Sr6Co5O15 (R32): theory against experiment

### Volume
| source | value | notes |
|---|---|---|
| r²SCAN | 12.33 Å³/atom | calculated |
| measured | 12.74 Å³/atom | diffraction |